Zn2SnPbSb4 (space group I-4, tetragonal)
functional: r2SCAN
density ρ: 6.070 g/cm³
mean nearest-neighbor separation: 2.702 angstrom
lattice parameter a: 6.350 angstrom
length of lattice vector c: 12.81 angstrom
mean bond length at the Sn site for 4-fold coordination: 2.840 angstrom
mean bond length at the Pb site for 4-fold coordination: 2.916 angstrom

Zr3SSe5 (space group P31m, trigonal)
functional: PET-OMAD-S+D3(BJ) (machine-learned potential)
mean atomic volume: 22.3 A^3/atom

SrCaPd2Zn (space group Imm2, orthorhombic)
functional: LDA
remark: doubtful: it includes the strain energy of another functional's geometry
E_form: -0.62 eV/atom

MoNiRu (space group P-6m2, hexagonal), at the lattice parameters of MoNiCu
functional: PBEsol+DMFT
maximum long-time d-shell magnetic moment in the paramagnetic phase: 0.206 μ_B
highest instantaneous on-site magnetic moment of the d electrons: 1.759 μ_B
quasiparticle mass enhancement: 1.276

MgTe (magnesium telluride) (space group R-3m, rhombohedral), +0.5% isotropic strain within the (0001) plane
functional: DD-r2SCANH
calculated band-gap energy: 3.32 eV
experiment: unstrained MgTe (F-43m): band gap 3.67 eV (2 K)

BaPtO3 (barium platinate) (space group P63mc, hexagonal)
functional: HSEsol+SOC
calculated band-gap energy: 3.51 eV

Zn3In3As2PTe3 (space group Cm, monoclinic)
functional: BLYP+D3
remark: doubtful: it includes the strain energy of another functional's geometry
E_form: -0.45 eV/atom

LaCoNiAs2 (space group I-4m2), -3% uniaxial strain along [001], other dimensions held
functional: MACE-MPA-0 (machine-learned potential)
strain energy per atom: 6.406 meV per atom
applied uniaxial stress (σ > 0 for tension): -4.411 GPa

Mo4C3Si (space group Pmm2, orthorhombic)
functional: HSE06
mean atomic volume: 11.3 A^3/atom

Cd2Zn4Se4STe (space group P1, triclinic)
functional: LDA
calculated band-gap energy: 0.87 eV

VGe2 (vanadium digermanide) (space group I4/mmm, tetragonal)
functional: r2SCAN+D3(BJ)-ATM
mean atomic volume: 14.3 A^3/atom

PtMn (space group Pm-3m)
functional: r2SCAN
remark: not the ground state
mean atomic volume: 15.1 A^3/atom
experiment: PtMn (P4/mmm): volume 13.79 Å³/atom (diffraction)

Fe3RuSi4 (space group Im-3m)
functional: PBEsol
mean atomic volume: 10.9 A^3/atom

Sr2CoIrIn4 (space group Amm2, orthorhombic)
functional: PET-OMat-S (machine-learned potential)
compression modulus: 47 GPa

ZrAgIn (space group Cmcm, orthorhombic)
functional: PBEsol
calculated band-gap energy: 0.00 eV

Ag2HgGeTe3S (space group Cm, monoclinic)
functional: MACE-MPA-0 (machine-learned potential)
Voigt–Reuss–Hill shear modulus: 9.85 GPa
E_VRH: 26.84 GPa
maximum zone-centre vibrational frequency of the computational cell: 300.5 cm-1
enthalpy of mixing ΔH_mix from the I-42m end members Ag2HgGeS4 and Ag2HgGeTe4: 4.948 meV per atom
νH: 0.363
speed of sound (longitudinal, polycrystalline): 2.752 km s⁻¹

ordered In0.25Ga0.75Te0.75S0.25 (space group P3m1, trigonal)
functional: rVV10
remark: without LO-TO splitting
top zone-centre optical mode: 268 cm-1

Li5AgCu4 (space group Cmmm, orthorhombic), -0.75% uniaxial strain parallel to [100]
functional: r2SCAN+rVV10
density of states within about 0.2 eV of the Fermi energy: 0.294 states/eV per atom

Ag2CO3 (space group P21/m), +1.5% shear strain between [001] and [010]
functional: r2SCAN+rVV10+SOC
strain energy per atom: 0.238 meV per atom
τ: 0.423 GPa

CrSe2 (chromium diselenide) (space group Cmcm, orthorhombic)
functional: r2SCAN-L
magnetic moment per atom: 0.00 μB/atom

Ta2MoGa (space group P4/mmm, tetragonal)
functional: HSE06
lowest optical-branch frequency at the BZ center (negative for an imaginary mode): 114.6 cm-1

Hf2CrN3 (space group Immm, orthorhombic), +0.75% isotropic strain within the (001) plane
functional: AM05
magnetic moment per atom: 0.39 μB/atom

LuInSe2 (space group R3m, rhombohedral), -1% isotropic strain within the (0001) plane
functional: PBEsol
mean atomic volume: 25.9 A^3/atom

Zr3RhCu2Al3 (space group P-62m, hexagonal)
functional: HSE06
remark: without LO-TO splitting
top zone-centre optical mode: 357 cm-1